According to GLLB-SC, cubic barium fluoride in #225 (+0.8% biaxial strain in the (110) plane) has a computed band gap of 12.6 eV. Experimentally, unstrained BaF2 (Fm-3m) has a band gap of 10.6 eV (probably a direct gap, at 298 K, by two-photon absorption).
According to SCAN, MgZn2O3 in #119 (+2% biaxial strain in the (001) plane, other dimensions held) has a computed band gap of 1.8 eV. Measurements on MgZn2O3 (alloy, P63mc) find a band gap of 3.99 eV (film, optical transmission).
At the HSE06 hybrid DFT level, FeAu5 in Cmmm shows a computed band gap of 0.0 eV.
At the HSE06 hybrid DFT level, Sr2La2O2S3 in #12 shows a computed band gap of 3.2 eV.
At the LDA (VWN) level, TaTi2Si3C6 in #156 shows a computed band gap of 0.0 eV.
According to mBEEF, YAu3P in #107 (remark: doubtful: it relaxed to a cell whose proportions differ from the given one's by over 8%) has a computed band gap of 0.0 eV.
At the WC level, HfNb2V3N6 in P312 (remark: doubtful) shows a computed band gap of 0.0 eV.
At the HSE06 hybrid DFT level, Zr2InB2 in #65 shows a computed band gap of 0.0 eV.
At the HSEsol level, SnGe3 in R-3m shows a computed band gap of 0.0 eV.
According to HSE06 hybrid DFT, Zr4Mo4Al3Ga in #38 (-1.2% biaxial strain in the (001) plane) has a computed band gap of 0.0 eV.
At the DFT-LDA level, MgIrGa in I4mm (+2% biaxial strain in the (001) plane) shows a computed band gap of 0.0 eV.
At the DD-PBE0 level, brownmillerite Sr2In2O5 in #46 shows a computed band gap of 3.1 eV.
At the r2SCAN meta-GGA level, Co8SnGe in #12 shows a computed band gap of 0.0 eV.
According to r2SCAN0, ZnGaAlSe3Te in #1 has a computed band gap of 3.5 eV.
At the r2SCAN50 level, Ag2SiSe3 in P21/c (-3.6% uniaxial strain along [010]) shows a computed band gap of 4.4 eV.
According to HSE06 hybrid DFT, Sc2O2Se in P-3m1 (-1% uniaxial strain along [0001]) has a computed band gap of 2.2 eV.
According to HISS, Cs2PtCl2Br2 in #25 (-1% biaxial strain in the (001) plane) has a computed band gap of 4.1 eV.
According to AK13, RaMgPH in P3m1 (-1% biaxial strain in the (0001) plane) has a computed band gap of 3.2 eV.
At the HSE06 hybrid DFT level, anatase titanium dioxide in #141 (+0.8% biaxial strain in the (001) plane) shows a computed band gap of 3.5 eV. In experiments on unstrained TiO2 (anatase, I41/amd), the band gap is 3.2 eV.
At the r2SCAN meta-GGA level, Hg7S3Te4 in #44 shows a computed band gap of 0.0 eV.
At the HSE06 hybrid DFT level, Mg3N2 (magnesium nitride) in #194 (+3% biaxial strain in the (0001) plane) shows a computed band gap of 2.4 eV. Measurements on unstrained Mg3N2 (anti-bixbyite, Ia-3) find a band gap of 2.8 eV.
According to TASK, CoAu2CuSn2 in #71 (-1.5% uniaxial strain along [100]) (remark: not the ground state) has a computed band gap of 0.0 eV.
At the HSEsol level, VRuAgZn in #216 shows a computed band gap of 0.0 eV.
At the r2SCAN-L level, InAlAsP in #59 shows a computed band gap of 0.0 eV.
At the DFT-LDA level, NbIrSi in #216 shows a computed band gap of 0.3 eV.
At the r2SCAN meta-GGA level, HfZr3V4Sn4 in Amm2 shows a computed band gap of 0.0 eV.
According to HISS+SOC, Ti5Rh in #123 has a computed band gap of 0.0 eV.
At the revTPSS level, NbCuZn in #187 shows a computed band gap of 0.0 eV.
According to r2SCAN meta-GGA, half-Heusler HfIrSb in #216 has a computed band gap of 1.3 eV.
At the HSE06 hybrid DFT level, TiSi3C4 in #38 shows a computed band gap of 2.4 eV.
At the HSE06 hybrid DFT level, Ti5Co in #65 shows a computed band gap of 0.0 eV.
At the r2SCAN meta-GGA level, delafossite LaCuO2 shows a computed band gap of 2.8 eV.